Simulation summary

r2SCAN predicts that Ta8SeS (C2/m) has a shear modulus of 56 GPa and a Young's modulus of 149 GPa.
r2SCAN gives Fe7Co (Im-3m) a net magnetic moment of 2.52 μB/atom.
HSE06 gives Ho2MgZrO6 (P2_1/c) a density of 7.45 g/cm³.
r2SCAN+rVV10 gives AgNiVO4 (R-3) a largest atomic moment of 1.58 μB, a magnetisation of 0.00 T and a lead of parallel spins over the best other order of -50 meV per magnetic atom.
a learned potential, on slabs that it relaxed and DFT didn't predicts that Zr2Ta2In2C3 (P-3m1) has a mean surface energy of the equilibrium shape, from slabs that a learned potential relaxed and DFT didn't of 1.20 J/m², a share of the equilibrium shape on its main form of face, from slabs that a learned potential relaxed and DFT didn't of 54 %, a flatness of the equilibrium shape, from slabs that a learned potential relaxed and DFT didn't of 2.12, an elongation of the equilibrium shape, from slabs that a learned potential relaxed and DFT didn't of 1 and a sphericity of the equilibrium shape, from slabs that a learned potential relaxed and DFT didn't of 0.77.
HSE06 gives BaSr3Ti2O8 (P4mm) a calculated band gap of 3.44 eV.
r2SCAN predicts that the AlP(010) surface (Pbam) has an ionization energy of 5.26 eV.
r2SCAN gives the In16SnSe7S16(111) surface (Cmm2) (remark: perhaps lowered by a distortion) a surface energy of 0.35 J/m2.
r2SCAN predicts that Mg3Ni4ScTi8O24 (R3) has a shear modulus of 86 GPa and a Young's modulus of 224 GPa.
r2SCAN gives the (11-1) surface of ZrW2O6 (P21/c) a surface energy of 1.47 J/m2.
band alignment in G0W0 (on r2SCAN's bands) gives the Tl2GaCl9(010) surface (C222_1) an ionisation energy by G0W0 of 10.45 eV and an electron affinity by G0W0 of 6.68 eV.
r2SCAN predicts that Ca5(HAsO4)2(AsO4)2·4H2O (C2/c) has a bulk modulus of 58 GPa.
r2SCAN gives the Ba2SrB2N4(110) surface (Fd-3m) (remark: may be polar) a surface energy of 0.99 J/m2.
r2SCAN predicts that La2MnNbO6 (P2_1/c) has a formation energy of -3.12 eV/atom.
r2SCAN predicts that the (100) surface of CaRh2B2 (Fddd) has a work function of 3.87 eV.
r2SCAN gives the Ca2LaMoO5N(100) surface (P2_1) a surface energy of 0.82 J/m2.
r2SCAN+rVV10 gives a neutral Te monovacancy in InIr3Te2S3 (P2_12_12_1) a change of the net moment by a vacancy of 0.00 μB.
r2SCAN+rVV10 predicts that the ZnGaIO6(110) surface (P4_2nm) (against: GaN) has a semilocal ionisation energy of 8.80 eV and a semilocal electron affinity of 7.41 eV.
r2SCAN gives Mg3ZnO4 (Pm-3m) a shear modulus of 119 GPa and a Young's modulus of 290 GPa.
r2SCAN predicts that Ca2Ni7Rh3 (P6/mmm) has a formation energy of -0.08 eV/atom.
HSE06 gives zincblende MnSe (F-43m) a calculated least direct gap of 3.30 eV, a density of 4.31 g/cm³ and an energy above competing phases of -278 meV/atom. In the lab, MnSe (F-43m) shows a band gap of 3.4 eV (film). In the lab, MnSe (Fm-3m) shows a density of 5.55 g/cm³ (288 K).
r2SCAN gives Pd12Cu3Sb4 (P6_3/m) a volume of 15.8 Å³/atom.
r2SCAN predicts that CsLuHf2O6 (Pmm2) has a volume of 20.0 Å³/atom.
r2SCAN gives CuAlSi2P4 (Pmn21) a net magnetic moment of 0.00 μB/atom.
HSE06 predicts that CsSr3Cu11AuO16 (C2/m) has a volume of 14.6 Å³/atom.
r2SCAN gives Li3Bi3Te2O12 (Ia-3d) a bulk modulus of 118 GPa.
r2SCAN+rVV10 predicts that Sr2PaN3 (C2/m) has a calculated band gap of 1.62 eV.
r2SCAN+rVV10 gives InNbMoO7 (P2_1/m) a volume of 13.1 Å³/atom.
an optimally tuned hybrid with spin-orbit coupling gives In4SeS3 (Pmn2_1) a calculated band gap of 1.92 eV.
RPBE gives the Rh7CuGe8(021) surface (Cm) an adsorption energy of H by RPBE of -0.23 eV.
HSE06 gives CsCuHfSe3 (Cmcm) a calculated least direct gap of 1.17 eV and a calculated band gap with spin-orbit coupling of 1.12 eV. Experimentally, it has a band gap of 1.2 eV (powder, diffuse reflectance).
r2SCAN+rVV10 predicts that wulfenite (PbMoO4) has a net magnetic moment of 0.00 μB/atom.